At the DFT-r2SCAN level, ilmenite FeTiO3 (R-3) shows a modulus of rigidity of 71 GPa and a Young's modulus (Y) of 190 GPa.
According to DFT-HSE06, delafossite copper gallium oxide (No. 166) has a calculated band gap of 2.45 eV. As measured, CuGaO2 (R-3m) has a band gap of 2.55 eV (powder, optical absorption).
At the DFT-r2SCAN level, Be$_{7}$SiN$_{6}$ (No. 25) (temperature: 300) shows a lattice thermal conductivity along the most conductive direction at room temperature (BTE, r2SCAN) of 56.82 W/m-K, an average lattice thermal conductivity κ$_{L}$ at room temperature without isotope scattering (Boltzmann transport equation, r2SCAN) of 41.26 W/m-K, a proportion of heat-carrying phonon scattering due to four-phonon interactions in an r2SCAN BTE calculation at room temperature of 4.0 %, a phonon mean-free-path at a normalised accumulated thermal conductivity of 0.5 at room temperature (Peierls–Boltzmann equation, r²SCAN) of 47.7 nm, a r2SCAN phonon thermal conductivity in the a direction at room temperature from Boltzmann transport theory of 56.82 W/m-K and a b-axis κ$_{l}$ at room temperature obtained by solving the BTE with the r²SCAN functional of 30.39 W/m-K.
At the DFT-HSE06 level, (NH$_{4}$)$_{3}$CsGe$_{4}$Br$_{12}$ (No. 146) shows a calculated band gap of 2.06 eV.
According to DFT-r2SCAN, NaSr$_{2}$Ta$_{3}$O$_{9}$ (No. 165) has a width of the transparency window above the lowest plasmon of 3.07 eV, a hyperbolic window width ΔE of 0.00 eV, a chroma in the L*a*b* color space of 86, a L* of 51, an a* (redness/greenness) of 63 and a b* color value (+ yellow, − blue) of 58.
At the DFT-r2SCAN level, MgBe$_{3}$O$_{4}$ (No. 215) (temperature: 300, grain: 20) shows a lattice thermal conductivity along the most conductive direction at room temperature (BTE, r2SCAN) of 48.37 W/m-K, an average lattice thermal conductivity κ$_{L}$ at room temperature without isotope scattering (Boltzmann transport equation, r2SCAN) of 49.53 W/m-K, a proportion of heat-carrying phonon scattering due to four-phonon interactions in an r2SCAN BTE calculation at room temperature of 3.1 %, a phonon mean-free-path at a normalised accumulated thermal conductivity of 0.5 at room temperature (Peierls–Boltzmann equation, r²SCAN) of 50.6 nm, a r2SCAN phonon thermal conductivity in the a direction at room temperature from Boltzmann transport theory of 48.37 W/m-K and a b-axis κ$_{l}$ at room temperature obtained by solving the BTE with the r²SCAN functional of 48.37 W/m-K.
At the Boltzmann equation in r2SCAN+U level, GeVO3 (R-3) (temperature: 300) shows a mean phonon Γ/ω at room temperature (r2SCAN+U BTE) of 1.06 % and a wave-like tunneling fraction of the lattice thermal conductivity at room temperature from the Boltzmann transport equation with r2SCAN+U of 1.25 %.
At the r2SCAN+rVV10 level, BiInO$_{2}$ (No. 166) shows a bulk modulus B$_{0}$ of 129 GPa.
According to phonons alone in r2SCAN, at 300 K, LaC$_{6}$O (No. 164) has a r2SCAN electron mean free path at room temperature of 4.8 nm.
At the DFT-r2SCAN level, a (100) slab of Ba$_{3}$Sr$_{2}$Ge$_{2}$N$_{6}$ (No. 15) shows an E$_{surf}$ of 0.68 J m-2.
According to r2SCAN+rVV10, Tl$_{2}$InTaSe$_{4}$ (No. 121) has a bulk modulus B$_{0}$ of 26 GPa.
According to DFT-r2SCAN, KBaGeNbO6 (F-43m) has a high-frequency dielectric constant ε$_{∞}$ (r2SCAN) of 4.79.